| compound | space group | expt. | functional | result |
|---|---|---|---|---|
| YBe5 intermetallic | P6/mmm, #191 | - | r2SCAN | average volume per atom 12 Å³/atom |
| NaRe2O6 (sodium rhenium oxide) | Fm-3m, #225 | - | r2SCAN | RMS Fermi velocity vF,rms 7.97 10⁵ m/s |
| ZnCs4Ge3Cl12 | R3m, #160 | - | r2SCAN+rVV10 | formation energy -1.6 eV/atom |
| Li2HfF6 | P-31m | - | rev-vdW-DF2 | crystal density 5.08 g cm⁻³; energy above the lowest-energy combination of other phases -23 meV atom⁻¹ |
| CsAgSe (cesium silver selenide) | P4/nmm, #129 | - | HSE06+D3 | computed E_gap 1.8 eV |
| Na3HO | R-3m, #166 | - | rev-vdW-DF2 | net spin moment 0.0 μB/atom |
| L12 Al3Mg | - | - | r2SCAN | average volume per atom 17 Å³/atom |
| α-ZrNI | Pmmn, #59 | - | r2SCAN+rVV10 | lowest zone-center optical phonon frequency 40 1/cm; max. Gamma-point phonon frequency (incl. LO/TO splitting) 668 1/cm; mean polar phonon frequency 154 1/cm |
| SrMgPd intermetallic | P4/nmm, #129 | - | r2SCAN | crystal density 4.71 g cm⁻³; energy above the lowest-energy combination of other phases 8 meV atom⁻¹; crystal binding energy relative to isolated atoms 3.06 eV/atom; density of states at the Fermi level 0.37 per eV per atom |
| YZrCo2Ge4 (yttrium zirconium cobalt germanide) | Immm, #71 | - | r2SCAN | net spin moment 0.0 μB/atom |
| CdGeO3 ilmenite | R-3 | CdGeO3 (C2/c): volume = 12.98 Å³/atom (diffraction) | HSE06 | average volume per atom 11 Å³/atom |
| SnWO4 (tin tungsten oxide) | P21/c, #14 | SnWO4 (β, cubic, P213): band gap = 2.6 eV | HSE06 | computed minimum vertical gap between the valence and conduction bands 3.25 eV |